{"formula": "Co3Fe4Pd", "sg": "P4/mmm, No. 123", "xc": "DFT-PBEsol", "total magnetic moment per atom [μB per atom]": 2.1}
{"formula": "CaO6Ru2Sr", "sg": "Imm2, No. 44", "case": "+2% uniaxial strain parallel to [100]", "xc": "AM05", "total magnetic moment per atom [μB per atom]": 0.2}
{"formula": "Mg4VN4", "sg": "P-43m", "xc": "HSEsol", "total magnetic moment per atom [μB per atom]": 0.1}
{"formula": "HfO8TiV2", "sg": "Cmm2, No. 35", "case": "+2% biaxial strain parallel to (010)", "xc": "DFT-PBEsol", "total magnetic moment per atom [μB per atom]": 0.2}
{"formula": "CrNi3", "sg": "R-3m, No. 166", "case": "-1.2% biaxial strain parallel to (0001)", "xc": "DFT-PBEsol", "total magnetic moment per atom [μB per atom]": 0.3}
{"formula": "B4Co3MnO12", "sg": "R-3, No. 148", "xc": "DFT-r2SCAN", "total magnetic moment per atom [μB per atom]": 0.5}
{"formula": "Mn3TlTe3", "sg": "P63/m", "xc": "DFT-HSE06", "total magnetic moment per atom [μB per atom]": 0.5}
{"formula": "TaTe4V", "sg": "P2/m, No. 10", "xc": "TPSS", "total magnetic moment per atom [μB per atom]": 0.3}
{"formula": "MnS", "sg": "Cmc21, No. 36", "case": "in the unit cell of MnSe", "xc": "DFT-PBE", "total magnetic moment per atom [μB per atom]": 0.0}
{"formula": "CoMoSi", "sg": "F-43m, No. 216", "case": "-1% biaxial strain parallel to (001)", "xc": "DFT-PBE", "total magnetic moment per atom [μB per atom]": 0.2}
{"formula": "Co3Mn2Ni3", "sg": "Pmm2, No. 25", "case": "under +4.5% shear between [100] and [001]", "xc": "DFT-r2SCAN", "total magnetic moment per atom [μB per atom]": 1.7}
{"formula": "RbKRhF6", "sg": "F-43m", "xc": "DFT-PBEsol", "total magnetic moment per atom [μB per atom]": 0.1}
{"formula": "AuCrS2", "sg": "P-3m1, No. 164", "xc": "r²SCAN+rVV10", "total magnetic moment per atom [μB per atom]": 0.8}
{"formula": "Co2Nb", "sg": "Fd-3m, No. 227", "case": "in the unit cell of MoCo2", "xc": "DFT-r2SCAN", "total magnetic moment per atom [μB per atom]": 1.1}
{"formula": "CoFe3Ni4Pd4", "sg": "Pmm2, No. 25", "case": "+1.6% biaxial strain parallel to (001)", "xc": "DFT-PBE", "total magnetic moment per atom [μB per atom]": 1.2}
{"formula": "La2MnS6Ti", "sg": "Fm-3m, No. 225", "xc": "DFT-PBE", "total magnetic moment per atom [μB per atom]": 0.3}
{"formula": "La2NiO6Sc", "sg": "P4/mmm, No. 123", "xc": "DFT-PBEsol", "remark": "doubtful", "total magnetic moment per atom [μB per atom]": 0.0}
{"formula": "spinel Cr2O4Zn", "case": "biaxially strained by +2.4% in the (001) plane, cell otherwise fixed", "xc": "r²SCANh", "remark": "not the ground state", "total magnetic moment per atom [μB per atom]": 0.9}
{"formula": "Nb2O8TaTi", "sg": "Pm, No. 6", "xc": "DFT-PBE", "total magnetic moment per atom [μB per atom]": 0.1}
{"formula": "FeO", "sg": "P42/mmc, No. 131", "case": "in the unit cell of CuO", "xc": "DFT-r2SCAN", "total magnetic moment per atom [μB per atom]": 2.0}
{"formula": "CoCu2Al2", "sg": "R3m", "xc": "DFT-PBE", "total magnetic moment per atom [μB per atom]": 0.2}
{"formula": "B2Fe5P", "sg": "I4/mcm, No. 140", "case": "+4.5% biaxial strain parallel to (001)", "xc": "DFT-PBEsol", "total magnetic moment per atom [μB per atom]": 1.1, "lab value": "B2Fe5P (I4/mcm): net moment 1.07 μB/atom (with about 12% of the phosphorus replaced by boron, at 2 K, by magnetometry, on a single crystal)"}
{"formula": "O6RuSr2Zr", "sg": "P4/mmm, No. 123", "case": "at 10 gigapascals", "xc": "DFT-r2SCAN", "total magnetic moment per atom [μB per atom]": 0.2}
{"formula": "Hf2ZrMoO8", "sg": "Amm2", "xc": "mBJ", "total magnetic moment per atom [μB per atom]": 0.2}
{"formula": "FeIn4MnO8", "sg": "F-43m, No. 216", "case": "biaxially strained by +2% in the (001) plane, cell otherwise fixed", "xc": "DFT-PBEsol", "remark": "not the ground state", "total magnetic moment per atom [μB per atom]": 0.7}
{"formula": "SrFe3O4", "sg": "R-3c", "xc": "DFT-r2SCAN", "total magnetic moment per atom [μB per atom]": 0.0}
{"formula": "CuRuCoNi", "sg": "F-43m", "xc": "DFT-PBE", "total magnetic moment per atom [μB per atom]": 1.0}
{"formula": "CoCu2", "sg": "I4/mmm, No. 139", "case": "-1% biaxial strain parallel to (110)", "xc": "DFT-PBEsol", "total magnetic moment per atom [μB per atom]": 0.5}
{"formula": "Mn2Sb", "sg": "P4/nmm, No. 129", "case": "magnetic moments reversed on every other (100) plane", "xc": "DFT-PBEsol", "total magnetic moment per atom [μB per atom]": 0.0, "lab value": "Mn2Sb (P4/nmm): saturation moment per atom 0.633 μB"}
{"formula": "ReS4Ta", "sg": "P-6m2, No. 187", "xc": "PW91", "total magnetic moment per atom [μB per atom]": 0.1}
{"formula": "Mn3NZn", "sg": "Pm-3m, No. 221", "xc": "DFT-r2SCAN", "total magnetic moment per atom [μB per atom]": 1.8}
{"formula": "MnP-type FeAs", "sg": "Pnma", "case": "-1.6% biaxial strain in the (001) plane", "xc": "DFT-PBEsol", "total magnetic moment per atom [μB per atom]": 0.0}